First-principles data

Crystal & Symmetry & System & Theory & Remark & Result & observed \\
\hline
SnSiO4 & Cmmm & (010) surface, 9.6 Å film & DFT (PBE) & - & EA 5.42 eV & - \\
rock-salt scandium nitride & #225 & neutral F at an interstitial site, supercell of 32 atoms, under nitrogen-rich conditions & SevenNet-0 (machine-learned potential) & - & E_f -0.43 eV & - \\
CuBiOTe & P4/nmm & Pb substituting for Cu, 1 in 8 & DFT (r2SCAN) & - & DOS within ~0.4 eV of EF 0.148 states/eV per atom & - \\
InGaPSb & R3m & (11-20) surface, 4.3 Å film & DFT (PBE) & - & VBM depth below vacuum 5.21 eV & - \\
hexagonal Ag3Ge & #187 & - & DFT (PBE) & - & DOS within ~0.2 eV of EF 0.272 states/eV per atom & - \\
cubic boron nitride & - & - & DFT (PBEsol) & - & B0 387 GPa & bulk modulus 400 GPa (zinc blende, Brillouin scattering) \\
trigonal In3AsSb2 & #164 & (11-20)-oriented surface, film thickness 6.2 Å & DFT (PBEsol) & doubtful & DOS within ~0.2 eV of EF 0.705 states/eV per atom & - \\
LiScTe4 & P21/c & - & PET-OMAD-S (machine-learned potential) & - & formation enthalpy -0.72 eV per atom & - \\
hexagonal Ti4ZnSiC2 & #187 & neutral Ti monovacancy (site 2 of 2), supercell size: 32 atoms, reference: pure elements & RPBE & doubtful: it includes the strain energy of another functional's geometry & E_f 4.58 eV & - \\
orthorhombic titanium diarsenide & #58 & (010)-oriented surface, film thickness 16.4 Å & DFT (r2SCAN) & doubtful: it includes the strain energy of another functional's geometry & surface energy σ 0.96 J/m2 & - \\
trigonal TaWS4 & #164 & N on the S site (site 4 of 4), 1 in every 24 substituted & PET-OMat-S (machine-learned potential) & doubtful: it includes the strain energy of another functional's geometry & substitution energy E_sub 0.98 eV & - \\
TiSi & Cmmm & (100) surface, 14.5 Å film & PW91 & doubtful: it includes the strain energy of another functional's geometry & surface energy σ 1.44 J/m2 & - \\
In3GaAl2P6 & P3m1 & neutral In vacancy (site 1 of 3), 36-atom cell & PBEsol+D3(BJ) & doubtful & total spin magnetic moment of the cell 0.177 μ_B; largest local spin magnetic moment μ_spin 0.013 μ_B & - \\
orthorhombic ScVSi2 & #31 & (100)-oriented surface, film thickness 5.4 Å & optB88-vdW & - & workfunction 4.07 eV & - \\
trigonal Sn3C2Ge & #156 & - & DFT (LDA) & - & DOS within ~0.2 eV of EF 0.239 states/eV per atom & - \\
HfZrSe2Te2 & P3m1 & - & DFT (PBEsol) & doubtful: the k-mesh, or the interpolation on it, may be too coarse & DOS within ~0.4 eV of EF 0.243 states/eV per atom & - \\
B1 lead sulfide & - & (110)-oriented surface, film thickness 8.3 Å & DFT (LDA) & - & VBM depth below vacuum 4.70 eV & PbS (Fm-3m): ionisation energy 5 eV (photoemission threshold) \\
monoclinic InSc3Al2N6 & #8 & - & PET-OMat-S+D3(BJ) (machine-learned potential) & - & B0 149 GPa & - \\
rhombohedral Hg2STe & #160 & Sb on the Te site, 1 in every 7 substituted & DFT (r2SCAN) & - & DOS within ~0.4 eV of EF 0.169 states/eV per atom & - \\
orthorhombic PdNiGe2 & #31 & (100)-oriented surface, film thickness 7.0 Å & DFT (PBE) & - & DOS within ~0.2 eV of EF 0.464 states/eV per atom & - \\
MgZnO2 & Pmc21 & neutral Mg vacancy, 32-atom cell & PBE+D3 & - & calculated largest gap near EF 2.062 eV; calculated HOMO-LUMO gap 0.000 eV & MgZnO2 (alloy, P63mc): band gap 4.5 eV (film) \\
trigonal Ca2Zn2S3Se & #156 & (11-20)-oriented surface, film thickness 4.2 Å & DFT (LDA) & - & EA 3.21 eV & - \\
triclinic Sn3Se2S4 & #2 & - & DFT (LDA) & - & V/N 22.8 Å³/atom & - \\
monoclinic In6Al & #12 & - & DFT (LDA) & - & DOS within ~0.4 eV of EF 0.445 states/eV per atom & - \\
LaFeSi & P4/nmm & (100) surface, 12.1 Å film & DFT (r2SCAN) & doubtful & workfunction 3.10 eV & LaFeSi (P4/nmm): work function 3.2 eV (powder) \\
rhombohedral In8PAs7 & #146 & neutral P-on-As antisite (site 2 of 3), supercell size: 32 atoms, reference: pure elements & TPSS & doubtful: it includes the strain energy of another functional's geometry & E_f 0.07 eV & - \\
trigonal Al5GaN6 & #157 & (10-10)-oriented surface, film thickness 14.1 Å & hybrid DFT (HSE06) & - & VBM depth below vacuum 6.64 eV & - \\
HfNbCN & R3m & neutral Nb vacancy, 28-atom cell & DFT (LDA) & - & mean outward relaxation of the nearest neighbours around the defect 0.072 Å; max. displacement of host atoms 0.117 Å & - \\
L12 PdAu3 & Pm-3m & - & PET-OMat-S (machine-learned potential) & - & Hill-averaged shear modulus GH 22.96 GPa; VRH Young's modulus 65.38 GPa; ΔH_mix from the Fm-3m end members Pd and Au -97.61 meV/atom; Voigt-Reuss-Hill Poisson ratio ν_VRH 0.424; isotropic aggregate VP 3.215 km/s; speed of sound (shear waves, polycrystal) 1.168 km/s & - \\
monoclinic PdPt2Co3O6 & #12 & - & LDA+U & - & DOS within ~0.4 eV of EF 0.171 states/eV per atom & - \\
monoclinic TiPtSTe3 & #6 & sheet, 2 layers thick & LDA (VWN) & - & DOS within ~0.2 eV of EF 0.251 states/eV per atom & - \\
tetragonal Pb2SSe & #99 & (110)-oriented surface, film thickness 9.2 Å & hybrid DFT (HSE06) & - & EA 3.40 eV & - \\